First-principles data

| compound | space group | case | theory | result | lab value |
|---|---|---|---|---|---|
| γ-Fe2WO6 | - | - | r2SCAN+U | compression modulus 206 GPa | - |
| HoTiFe8Co3 | Imm2 | - | r2SCAN | mean atomic volume 13.1 Å3/atom | - |
| C15 ZrZn2 | Fd-3m | - | r2SCAN | mass density 7.42 g/cm³; decomposition energy ΔE_d (compound minus competing phases) -52 meV per atom; cohesive energy per atom 3.25 eV atom⁻¹; density of states at the Fermi level 0.44 per eV per atom | density 7.16 g/cm³ (cubic) |
| Rh3Te2 | #63 | - | r2SCAN, from the optical spectrum | intraband plasma frequency 3.68 eV | - |
| Ti3Nb3Sn2 | #155 | (10-14) facet | r2SCAN | E_vac − E_F 3.85 eV | - |
| Hf3AlC2 MAX phase | - | - | phonons alone in r2SCAN, at 300 K | r2SCAN electron mean free path at room temperature 11.8 nm | - |
| Ba3Ta4O12 | #229 | wavelength: 633, thickness: 10 | PBEsol | minimum plasma energy over polarizations 3.78 eV; intermediate-to-maximum principal plasma frequency ratio 1; photon-energy span of the optically clear window above the lowest-lying plasmon mode 2.31 eV; reflectance R at λ = 633 nm 1 %; plasmonic FOM (−Re ε/Im ε) at 633 nm 0.00; lightness index L* 22 | - |
| MgNiSi2O6 | #15 | - | r2SCAN+U | mass density 3.89 g/cm³; decomposition energy ΔE_d (compound minus competing phases) 14 meV per atom | - |
| LaGaBi2 | #191 | - | r2SCAN, for the best-conducting or the mean polarisation | lowest plasmon resonance energy (max-conductivity or avg. polarization) 13.91 eV | - |
| CsHS3 | #4 | - | r2SCAN+rVV10 | magnetic moment 0.00 μB/atom | - |
| LaGeSbO6 | #149 | temperature: 300 | HSE06 | lattice contribution to the thermal conductivity at room temperature, maximum over all directions (Boltzmann transport, HSE06) 10.24 W/(m·K); average lattice thermal conductivity without isotope scattering at room temperature from the Boltzmann transport equation using HSE06 9.43 W/(m·K); fractional four-phonon scattering rate Γ_4/Γ_tot of heat-carrying phonons at room temperature from the HSE06 Boltzmann transport equation (BTE) 4.7 %; phonon mean free path at which the normalized cumulative κ_L reaches 0.5 (BTE with HSE06, T = 300 K) 32.9 nm; a-axis lattice thermal conductivity at room temperature (BTE, HSE06) 10.24 W/(m·K); lattice thermal conductivity along the b axis at room temperature from the Boltzmann transport equation with HSE06 10.24 W/(m·K) | - |
| LiSr3TaO6 | #167 | - | HSE06, with a core hole | spread of O 1s binding energies across sites (HSE06) 0.00 eV | - |
| La4Mg | I4/mmm | - | r2SCAN | largest local moment 0.25 μB; saturation magnetisation μ_0M_s 0.04 T; absolute DOS spin polarization at E_F 13 %; ferromagnetic stabilization energy relative to the lowest competing magnetic order 19 meV per magnetic atom | - |
| TlTiSbO6 | #149 | temperature: 300 | Boltzmann equation in the hybrid HSE06 | orientationally averaged κ_ph at room temperature from the BTE with HSE06 force constants 5.52 W/(m·K); lowest principal lattice thermal conductivity (LTC) at room temperature from an HSE06 phonon BTE calculation 4.95 W/(m·K); anisotropy factor κ_lat(max)/κ_lat(min) at room temperature from the BTE with the HSE06 hybrid functional 1.17; phonon ⟨Γ/ω⟩ at room temperature (HSE06, BTE) 1.94 %; ratio of coherences' conductivity κ_C to total lattice thermal conductivity at room temperature (Boltzmann equation, HSE06) 5.09 % | - |
| eta-Hf3N2 | #166 | - | r2SCAN | compression modulus 223 GPa | - |
| BeCdSn2P4 | #82 | - | HSE06 | calculated E_gap 1.61 eV | - |
| Y2Zn2Te | P-6m2 | wavelength: 633, thickness: 10 | r2SCAN+rVV10 | minimum plasma energy over polarizations 2.07 eV; intermediate-to-maximum principal plasma frequency ratio 1; reflectance R at λ = 633 nm 31 %; plasmonic FOM (−Re ε/Im ε) at 633 nm 0.00; lightness index L* 58; CIELAB red–green component 8 | - |
| ZnSiAsP | #24 | - | r2SCAN | phononic thermal conductivity κ_ph parallel to the crystallographic a axis at room temperature from the BTE at the r2SCAN level 20.70 W/(m·K); BTE-calculated b-direction phonon thermal conductivity κ_ph at room temperature in r2SCAN 20.25 W/(m·K); κ_ph ∥ c (300 K, BTE, r2SCAN) 19.17 W/(m·K); Λ at κ_cum/κ_L = 0.5 (r2SCAN phonon BTE, 300 K) 310.7 nm; average LTC at room temperature excluding isotope scattering, from r2SCAN Boltzmann transport calculations 20.74 W/(m·K); Γ_4ph/Γ_total of heat-carrying phonons at room temperature (r2SCAN, BTE) 6.0 % | - |
| Bi2NiO6 | #162 | - | HSE06 | HSE06 maximum zone-center phonon frequency without the non-analytical term correction 591 cm⁻¹ | - |
| BiAlTeO6 | #149 | - | r2SCAN+rVV10 | shear modulus G 78 GPa; elastic modulus (E) 201 GPa | - |
| CaTe2O5 | P21/c | (110) surface | r2SCAN | surface energy per unit area 0.41 J/m² | - |
| wolframite-type ScTaO4 | #13 | - | HSE06 | magnetic moment 0.00 μB/atom | - |
| AlSe | #160 | - | r2SCAN+D4 | shear modulus G 18 GPa; elastic modulus (E) 44 GPa | - |
| Sc4O | #64 | (110) facet | r2SCAN+rVV10 | surface energy per unit area 1.53 J/m² | - |
| ferroelectric LiTaO3 | #161 | - | HSE06 | calculated E_gap 5.42 eV | band gap 4.5 eV (UV absorption edge) |
| alpha-Mg2C3 | - | - | HSE06 | calculated E_gap 2.42 eV | - |
| Y3Bi2Te | #71 | - | r2SCAN | mean atomic volume 30.8 Å3/atom | - |
| tetragonal Zr2Cu | - | (112) facet | r2SCAN | surface energy per unit area 1.94 J/m² | - |
| Ca3Pd4Ge4 | #71 | - | r2SCAN | compression modulus 84 GPa | - |
| CaBeSn2As4 | #82 | - | r2SCAN+rVV10, from the elastic constants | polycrystalline longitudinal sound velocity 4.03 km/s; shear-wave speed in the polycrystal 1.78 km/s; Debye temperature (T_D) derived from the elastic tensor 200 K | - |
| KSc(SO4)2 | C2/m | - | r2SCAN+rVV10 | shear modulus G 22 GPa; elastic modulus (E) 55 GPa | - |
| LiTa3B8 | #191 | - | r2SCAN | compression modulus 200 GPa | - |